Formula & Space group & Theory & Volume [Å³/atom] & observed \\
\hline
tetragonal ZnNiF4 & I-4 & PET-OMat-S (machine-learned potential) & 19 & - \\
rhombohedral LuSbO3 & R3m & rVV10 & 17 & - \\
ceria (CeO2) & Fm-3m & LDA+U & 13 & volume = 13.20 Å³/atom (diffraction) \\
trigonal FeLiO6Cl & P312 & DFT-r2SCAN & 10 & - \\